We ran DFT (PBEsol) on Co2SbAsSe2 (space group P21) and found that its atomic volume is 16 Å³/atom.
We ran PW91 on gamma-copper(I) bromide(110) surface (space group F-43m) (15.8 Å film) and found that its VBM depth below vacuum is 5.1 eV.
We ran PET-OMAD-S (machine-learned potential) on Al₂As₃GaIn₃P₃ (space group Cm) and found that its incompressibility is 65 GPa.
We ran HSE06 hybrid DFT on ordered Ge₀.₇₅Sn₀.₂₅(10-10) surface (space group P-3m1) (10.8 Å film, hydrogen-capped) and found that its theoretical lowest direct bandgap is 0.962 eV.
We ran DFT (PBEsol) on ordered Rb₀.₅K₀.₅Al₀.₂₅Ga₀.₇₅H₄ (space group Fmmm) and found that its atomic volume is 12 Å³/atom.
We ran AM05 on a neutral F vacancy (next to 1 Co, 1 Fe and 2 Na) in Na2FeCoF6 (space group C2/m) (30-atom cell) and found that its total spin magnetic moment of the cell is 20 μB and its maximum atom-resolved spin moment is 3.652 μB.
When zinc-blende germanium carbide (space group F-43m) is calculated with DFT (PBE), the atomic volume is 12 Å³/atom.
When zinc-blende magnesium selenide(110) surface (4.2 Å film) is calculated with DFT (PBEsol), the electron affinity (EA) is 3.4 eV.
When L12 Ni₃Pd is calculated with MEAM (force field) (remark: without LO-TO splitting), the ω_max(Γ) is 278 cm-1.
When Zn incorporated on the Al sublattice in aluminum antimonide (AlSb) (1 in 16) is calculated with DFT (PBE) (remark: doubtful: it includes the strain energy of another functional's geometry), the substitution energy E_sub is 0.8 eV.
When the (110) surface of NbN (space group I41md) (7.2 Å film) is calculated with DFT (PBE), the electron affinity (EA) is 2.7 eV.
We ran SCAN on the (001) surface of TiO2 (space group Pnma) (9.0 Å film) and found that its VBM depth below vacuum is 6.9 eV. Experiment gives TiO2 (P42/mnm) an ionisation energy of 7.36 eV (single crystal, (001) face, photoelectron spectroscopy).
We ran r2SCAN meta-GGA on a film with its surfaces parallel to the (10-10) planes of AlAs₃GaIn (about 7 Å thick (on the ordered crystal's own axes), with Sb for the outermost As) and found that its VBM depth below vacuum is 4.2 eV.
When neutral antisite Li on the Sn sublattice (next to 13 Li and 1 Sn) in Li₇Sn₂ (space group Cmmm) (36-atom cell, Sn-rich) is calculated with PET-OMat-S (machine-learned potential), the defect formation energy is 1.9 eV.
When CdZn2O3 (space group Cm) is calculated with DFT (PBEsol), the lattice parameter a is 12.16 Å, the cell parameter along the b axis is 3.330 Å and the cell parameter along the c axis is 8.062 Å.
We ran HSE06+D3(BJ) on ordered In₀.₂₅Ga₀.₂₅Al₀.₅P(11-20) surface (space group R3m) (7.9 Å film) and found that its theoretical lowest direct bandgap is 2.368 eV.